Computed values

## HfTa₃Se₈ in Pmmm, orthorhombic
DFT (r2SCAN) results
remark: doubtful: it includes the strain energy of another functional's geometry
formation energy per atom: -0.85 eV per atom

## ordered Ga₀.₅Al₀.₅P in P3m1, trigonal, Mg atom occupying an Al lattice site (site 2 of 3), 1 out of 9
MACE-MPA-0 (machine-learned potential) results
substitutional energy: 0.39 eV

## MoGeSi in I4mm, tetragonal, (100) face, d_slab = 4.9 Å
DFT (PBEsol) results
surface energy σ: 2.50 J/m2

## NbW2S6 in Cm, sheet, 2 layers
DFT (LDA) results
mean density of states in a window of roughly ±0.2 eV centred on E_F: 0.388 states/eV per atom

## ZnPbNP in P3m1, trigonal, (11-20) face, d_slab = 7.5 Å
DFT (PBEsol) results
surface energy σ: 0.58 J/m2

## CuAg₃O₂ in R-3m, rhombohedral
PBE+U results
cell volume per atom: 17.5 Å^3/atom

## Sn₃CGe₂ in P3m1, trigonal, (11-20) face, d_slab = 8.1 Å
DFT (LDA) results
remark: doubtful: it includes the strain energy of another functional's geometry
surface energy σ: 0.74 J/m2

## ordered Zr₀.₅Ti₀.₅O₂ in C2/m, monoclinic
SevenNet-l3i5 (machine-learned potential) results
formation energy per atom: -3.18 eV per atom
expt.: ZrTiO4 (Pbcn): formation enthalpy = -2024.1 kJ/mol (298 K)

## CrFeTe₂ in P-3m1, trigonal, (10-10) face, d_slab = 10.4 Å
DFT (PBE) results
remark: doubtful: it includes the strain energy of another functional's geometry
surface energy σ: 0.61 J/m2

## ordered W₀.₅Mo₀.₅S₂ in Cm, monoclinic, sheet, 1 monolayer
HSE06@PBE results
calculated bandgap energy: 2.36 eV
expt.: W0.5Mo0.5S2 (alloy, P63/mmc): band gap = 2.2 eV (1 layer, 300 K, scanning tunnelling spectroscopy)

## Li₂TaNbO₆ in R3, rhombohedral, neutral Nb vacancy, 40-atom host supercell
DFT (PBE) results
net spin magnetisation per cell: 5 μ_B
largest local magnetic moment (spin contribution): 0.844 μ_B

## Al₂GeSiO₇ in Cm, monoclinic, (010) face, d_slab = 3.9 Å
rigid-ion Morse (force field) results
surface energy σ: 2.70 J/m2

## α-GeTe in R3m, rhombohedral, (11-20) face, d_slab = 12.5 Å
BLYP results
CBM depth below vacuum: 3.74 eV
expt.: GeTe (R3m): electron affinity = 4.2 eV (2e+20 carriers per cm³, from Al-Al2O3-GeTe junction, tunnelling)

## Na₂Te, (110) film, approximately 8 Å thick
PBE+D3(BJ) results
valence band maximum below the vacuum level: 4.56 eV

## tetragonal SrHfO₃, (100) face, d_slab = 8.7 Å
DFT (PBEsol) results
calculated minimum direct band gap: 3.701 eV
expt.: SrHfO3 (Pnma): band gap = 6.1 eV (film, spectroscopic ellipsometry)

## FeSi-type RuSi in P213, Fe substituting for Ru, 12.5% Fe
DFT (PBE) results
length of lattice vector a: 4.704 angstrom
doped-site bond distance d_avg, averaged over the 13 nearest neighbours: 2.661 angstrom
ΔV/V (per-atom volumes): -1.946 %

## ordered Zr₀.₅Hf₀.₅O₂ in P-4m2, tetragonal, neutral Hf interstitial, pure-element reservoirs, 24-atom supercell
DFT (r2SCAN) results
remark: doubtful: it includes the strain energy of another functional's geometry
E_f: 4.45 eV

## chalcopyrite AgInSe₂ in I-42d, tetragonal, (110) face, d_slab = 10.9 Å
DFT (PBE) results
valence band maximum below the vacuum level: 5.61 eV

## TaC in F-43m, (110) surface, 8.5 Å film
DFT (PBEsol) results
avg. NN distance r_NN: 2.033 angstrom
film thickness (nucleus to nucleus): 6.902 angstrom
minimum interatomic distance: 2.006 angstrom

## SrAu₅ in P6/mmm, hexagonal, neutral Au vacancy (8-fold site), 36-atom host supercell
PBE+D3(BJ) results
mean density of states in a window of roughly ±0.4 eV centred on E_F: 0.349 states/eV per atom

## BaSn in Cmcm, orthorhombic
PET-OMat-S (machine-learned potential) results
formation energy per atom: -0.71 eV per atom

## WVC₂ in Pmm2, orthorhombic
AM05 results
remark: doubtful: it includes the strain energy of another functional's geometry
formation energy per atom: -0.13 eV per atom

## NaCl-type CdS, Cu atom occupying a Cd lattice site, 1 out of 16
DFT (LDA) results
remark: doubtful
net spin magnetisation per cell: 0.000 μ_B
largest local magnetic moment (spin contribution): 0.000 μ_B

## In₃P₂As in I4/mmm, tetragonal, Pb atom occupying an In lattice site (next to 4 As and 2 P), doped with 16.7% lead
DFT (LDA) results
mean density of states in a window of roughly ±0.4 eV centred on E_F: 0.508 states/eV per atom